Simulation summary

When C20H12F4N2 (space group P21/c) is calculated with r2SCAN+rVV10, the volume is 9.6 Å³ per atom.

We ran r2SCAN on Au2IrBa5 (space group C2/c) and found that its volume is 39.5 Å³ per atom.

We ran r2SCAN on IrY2LiO6 (space group P21/c) and found that its volume is 11.3 Å³ per atom.

We ran r2SCAN on Sn3Ni3Mg2 (space group P63/mcm) and found that its volume is 17.4 Å³ per atom.

When TmHoCs2O4 (space group P-3m1) is calculated with r2SCAN, the volume is 18.0 Å³ per atom.

When Ir4LaCa (space group F-43m) is calculated with r2SCAN, the volume is 18.5 Å³ per atom.

When Np3CsO9 (space group P6/mmm) is calculated with r2SCAN, the volume is 17.5 Å³ per atom.

In the lab, ZnF2 (P42/mnm) shows a volume of 11.55 Å³/atom (diffraction). When zinc(II) fluoride (space group P42/nmc) is calculated with r2SCAN, the volume is 11.1 Å³ per atom.

We ran r2SCAN on Ni4Ti3As4 (space group I-42m) and found that its volume is 15.6 Å³ per atom.

When CoMnVSi (space group F-43m) is calculated with r2SCAN, the volume is 11.1 Å³ per atom.

We ran r2SCAN+rVV10 on K2UTiTe4 (space group P2/m) and found that its volume is 33.3 Å³ per atom.

We ran r2SCAN on Cm(OH)2F (space group P21/m) and found that its volume is 10.6 Å³ per atom.

When Cr2S2IBr (space group Pmm2) is calculated with r2SCAN+rVV10, the volume is 23.9 Å³ per atom.

When Pu4CaO12 (space group C2/m) is calculated with r2SCAN+U, the volume is 16.2 Å³ per atom.

In the lab, Li3VO4 (Pmn21) shows a volume of 10.65 Å³/atom (diffraction). We ran r2SCAN on γ-trilithium vanadate and found that its volume is 10.7 Å³ per atom.

We ran r2SCAN on NiBaSe2 (space group P4/nmm) and found that its volume is 25.2 Å³ per atom.

When GaPd6Sb (space group P4/mmm) is calculated with r2SCAN, the volume is 15.4 Å³ per atom.

When Zn3Cu2Sr4 (space group C2/m) is calculated with r2SCAN, the volume is 27.3 Å³ per atom.

We ran r2SCAN on WTa2B2 (space group P4/mbm) and found that its volume is 12.2 Å³ per atom.

We ran r2SCAN on BiAg2TeO6 (space group R-3) and found that its volume is 13.3 Å³ per atom.

Experiment gives ErFeO3 (Pnma) a volume of 11.15 Å³/atom (diffraction). We ran r2SCAN+U on orthorhombic erbium ferrite and found that its volume is 11.1 Å³ per atom.

We ran r2SCAN on Pd9Ag2Sb (space group P4/mmm) and found that its volume is 15.7 Å³ per atom.

When NaTiO5As (space group P21/c) is calculated with r2SCAN, the volume is 12.1 Å³ per atom.

When TcRb2I4Br2 (space group I4/mmm) is calculated with r2SCAN+rVV10, the volume is 36.9 Å³ per atom.

When SrAl3CmO7 (space group Cmm2) is calculated with r2SCAN, the volume is 13.3 Å³ per atom.

When In3NiLa8 (space group P63mc) is calculated with r2SCAN, the volume is 31.2 Å³ per atom.

When Be17Ti2 (space group P63/mmc) is calculated with r2SCAN, the volume is 8.8 Å³ per atom.

When K3AcB2O6 (space group P-3m1) is calculated with r2SCAN, the volume is 16.4 Å³ per atom.

We ran r2SCAN on GaCoNb (space group R3m) and found that its volume is 14.7 Å³ per atom.

When PdSrRbF6 (space group Imma) is calculated with r2SCAN, the volume is 17.4 Å³ per atom.

We ran r2SCAN on Rh2NiSc3 (space group P4/mmm) and found that its volume is 16.2 Å³ per atom.

When Ca3Bi2 (space group P-3m1) is calculated with r2SCAN+rVV10, the volume is 35.0 Å³ per atom.